Task: estimate the PBEsol result for Zr$_{2}$GeSiO$_{8}$ (I-4) (biaxially strained by -3% in the (001) plane).
Answer: perpendicular strain ε$_{⊥}$ along the (001) normal 2.910 %

Q: What does PBEsol+U give for SrTiO$_{3}$ (P6$_{3}$/mmc)?
A: The calculated E$_{g}$ (direct) is 2.063 eV.
In the lab, SrTiO3 (cubic perovskite) shows a smallest direct gap of 3.75 eV (298 K, Gamma-Gamma).

Task: estimate the PBEsol result for Al$_{3}$As$_{2}$Sb (I-4m2) (biaxially strained by +1% in the (001) plane) (remark: doubtful).
Answer: average electronic part of the relative permittivity 11.09 and long-wavelength refractive index n$_{∞}$ averaged over polarisation directions 3.329

Task: estimate the PBE result for BiSbSe$_{3}$ (Cc) (remark: without LO-TO splitting).
Answer: maximum zone-center phonon frequency (no LO-TO splitting) 190 cm^-1

Q: What does PBEsol give for In2GaAsSb2 (Imm2)?
A: The ΔH$_{f}$ is -0.10 eV/atom.

Q: What does PBEsol give for an isolated sheet of SnGeBi$_{4}$Te$_{8}$?
A: The calculated E$_{g}$ is 0.62 eV.

Task: estimate the r2SCAN result for C36 NbCo$_{2}$ (P6$_{3}$/mmc) (uniaxially strained by +1.6% along [1-100]).
Answer: DOS within ~0.4 eV of E$_{F}$ 1.432 states/eV per atom, elastic strain energy 3.037 meV per atom and uniaxial stress (tension positive) 5.091 GPa

Q: What does PET-OMat-S (machine-learned potential) give for ScIn$_{2}$AlO$_{6}$ (R3) (at a pressure of 10 GPa)?
A: The volume is 11.1 Å^3/atom.

Q: What does PBEsol give for perovskite YVO$_{3}$ (Pnma) (starting from the orthorhombic Pnma phase)?
A: The lattice parameter a is 5.581 Å, the b-axis length is 7.529 Å, the cell length c is 5.204 Å, the density is 5.705 g/cm3, the mean NN distance is 2.033 Å and the shortest interatomic distance involving V is 1.982 Å.
In experiments on it, a = 5.589, b = 7.55, c = 5.282 Å (diffraction, on the paper's own axes).

Task: estimate the PBE result for FeCo$_{2}$C (Pnma).
Answer: volume 9.3 Å^3/atom

Task: estimate the PBE result for HfTiSi2 (Pmc21) (+0.75% biaxial strain in the (001) plane).
Answer: d$_{max}$ from Ti to its first coordination shell 2.810 Å and perpendicular strain ε$_{⊥}$ along the (001) normal -0.638 %

Q: What does PBEsol give for Si$_{3}$C$_{2}$Ge (Pm) (remark: doubtful: it includes the strain energy of another functional's geometry)?
A: The ΔH$_{f}$ is 0.17 eV/atom.

Q: What does r2SCAN give for antiperovskite Co$_{3}$SnC (Pm-3m) (+2.4% (001) biaxial strain, out-of-plane dimension fixed)?
A: The net magnetic moment μ is 0.61 μB per atom.

Q: What does GFN1-xTB (tight binding) give for In6PAs4Sb (P3m1) (-1.2% uniaxial strain along [0001])?
A: The elastic strain energy is 0.775 meV per atom and the uniaxial stress (tension positive) is -0.682 GPa.

Task: estimate the PBEsol result for SiGeO$_{4}$ (Pnc2).
Answer: calculated E$_{g}$ (direct) 3.365 eV

Q: What does non-SCC DFTB (tight binding) give for alpha-cristobalite SiO$_{2}$ (P4$_{1}$2$_{1}$2) (biaxially strained by +2% in the (110) plane)?
A: The elastic strain energy is 1.468 meV per atom and the average in-plane stress (tensile positive) is 0.868 GPa.

Q: What does PET-OMat-S (machine-learned potential) give for NbSiC$_{2}$ (P3m1)?
A: The elastic tensor component C$_{44}$ is 9.40 GPa and the Poisson's ratio ν$_{H}$ in the Hill approximation is 0.389.

Task: estimate the PET-OMAD-S (machine-learned potential) result for Ca2LaCP (P4mm) (+1.5% biaxial strain in the (001) plane, other dimensions held).
Answer: elastic strain energy 4.179 meV per atom and average in-plane stress (tensile positive) 1.732 GPa

Task: estimate the PBE result for CoNiAl$_{2}$ (P4/mmm).
Answer: volume 11.9 Å^3/atom

Q: What does PBEsol give for CoCu$_{2}$Al (R-3m)?
A: The DOS within ~0.2 eV of E$_{F}$ is 0.643 states/eV per atom, the mean carrier speed at the Fermi energy is 3.633 10⁵ m/s, the spin polarisation in the vicinity of the Fermi level is -47.83 %, the largest atomic spin magnetic moment is 1.642 μB, the direction-averaged Drude plasma frequency is 5.811 eV and the ω$_{p}$ (basal plane) is 5.970 eV.

Q: What does PBE give for GaAl$_{2}$Sb$_{3}$ (I-4m2) (uniaxially strained by -0.5% along [001]) (remark: without LO-TO splitting)?
A: The maximum zone-center phonon frequency (no LO-TO splitting) is 326 cm^-1.

Task: estimate the r2SCAN result for cubic Ti$_{2}$C.
Answer: DOS within ~0.4 eV of E$_{F}$ 0.486 states/eV per atom

Task: estimate the PET-OMat-S (machine-learned potential) result for NbRuCo$_{2}$ (P4/mmm).
Answer: volume 13.0 Å^3/atom

Q: What does PBE+D3(BJ) give for CdZnP$_{2}$S$_{6}$ (C2) (biaxially strained by +2% in the (001) plane)?
A: The calculated E$_{g}$ is 1.79 eV.

Q: What does PBEsol give for a sheet of H2ZnO2 (+0.5% biaxial strain in its plane) (remark: without LO-TO splitting)?
A: The maximum zone-center phonon frequency (no LO-TO splitting) is 3780 cm^-1.

Task: estimate the PET-OMat-S+D3(BJ) (machine-learned potential) result for HfCl$_{4}$ (P2/c).
Answer: volume 27.4 Å^3/atom
In experiments on HfCl4 (P2/c), the volume is 27.35 Å³/atom (diffraction).

Q: What does PET-OMat-S (machine-learned potential) give for TaMoN2 (P-6m2)?
A: The G$_{VRH}$ is 121.3 GPa, the E$_{VRH}$ is 322.1 GPa, the elastic tensor component C$_{11}$ is 402.8 GPa, the elastic tensor component C$_{12}$ is 219.1 GPa, the elastic tensor component C$_{13}$ is 274.8 GPa and the elastic tensor component C$_{33}$ is 508.0 GPa.

Task: estimate the r2SCAN result for TiSi$_{4}$C$_{5}$ (I-4m2).
Answer: volume 10.9 Å^3/atom

Task: estimate the PET-OMat-S (machine-learned potential) result for NiAs-type ScTe (P6$_{3}$/mmc) (biaxially strained by +1% in the (0001) plane).
Answer: volume 26.2 Å^3/atom

Q: What does SevenNet-0 (machine-learned potential) give for Hf$_{2}$ZrTiN$_{4}$ (R3m) (remark: without LO-TO splitting)?
A: The maximum zone-center phonon frequency (no LO-TO splitting) is 533 cm^-1.

Task: estimate the PBE result for NiAuSn$_{8}$ (C222) (biaxially strained by +1% in the (001) plane).
Answer: volume 25.6 Å^3/atom

Task: estimate the LDA (VWN) result for FeNiB (Fmmm) (uniaxially strained by -1.5% along [001]).
Answer: calculated E$_{g}$ 0.00 eV